First-principles data

compound, symmetry, system, method, remark, computed energy band gap [eV], observed
kesterite AgCuS₄SnZn, -, -, ωB97X, -, 5.9, "AgCuS4SnZn (I-4): band gap = 1.57 eV (film, reflectance)"
Ga6Te5Se, Cm, "sheet, 1 layer", HSEsol, -, 2.1, -
dititanium carbide, -, "(100)-oriented film, thickness ≈ 10 Å, Cr substituted for the outermost Ti", HSE06, -, 0.0, -
Ti2V4Pd3, Fmm2, -, r2SCAN+SOC, -, 0.0, -
Y2C, -, "(10-11) film, about 9 Å thick, with Lu for the outermost Y", HSE06, -, 0.0, -
CuRhTi, I4mm, "(1 1 0) facet, 11.1 Å thin film", HSE03, -, 0.0, -
Ag₂RaSe₄Sn, I222, "(0 0 1) facet, 8.5 Å thin film", HSE06, -, 2.0, -
wurtzite-derived Mg₂N₃Sb, Cmc2₁, "(1 0 0) facet, 15.4 Å thin film", HSE06, -, 2.7, -
BaZn, -, "(110)-oriented film, thickness ≈ 11 Å", HSE06, -, 0.0, -
PtZn₃, I4/mmm, "(1 0 0) facet, 9.3 Å thin film", r2SCAN+SOC, -, 0.0, -
CoIr₂Ru, I4/mmm, "(1 0 0) facet, 7.5 Å thin film", HSE06, -, 0.0, -
Pt2SnBi, P-6m2, "(11-20) surface, 6.4 Å film", HSE06, -, 0.0, -
Ga₂NP, Pmc2₁, "(1 1 0) facet, 15.2 Å thin film", HISS, -, 2.3, -
GaIn₅P₆, C2, "(1 0 0) facet, 12.3 Å thin film", HISS, -, 2.2, -
Au₈Sb, I4/mmm, -, MS0, -, 0.0, -
antimony sulfide, P2₁/m, "freestanding sheet, number of layers: 3", r2SCAN+D3(BJ), -, 1.3, "bulk Sb2S3 (antimonite, Pnma): band gap = 1.7 eV"
Cr₄FeNb₅, P4/mmm, "(1 1 0) facet, 4.3 Å thin film", PBEsol, -, 0.0, -
Ag₄Cu₄Rh, I4/mmm, -, PBEsol, -, 0.0, -
Ag₂Au₅In₃, C2/c, "(0 0 1) facet, 10.3 Å thin film", HSE06, -, 0.0, -
beta-bismuth ferrite, -, "(0 0 1) facet, 10.7 Å thin film", HSE06, not the ground state; doubtful, 1.7, -
GaMg₂SnSr₂, Pmc2₁, -, SCAN+rVV10, -, 0.0, -
Cr₂MoWZr₂, C2/m, -, rSCAN, -, 0.0, -
strontium pyrophosphate, C2/m, "(1 1 0) facet, 17.0 Å thin film", HSE12s, -, 5.9, -
Mn₂O₈WZr, Cmmm, "(0 1 0) facet, 10.5 Å thin film", HISS, not the ground state, 3.1, -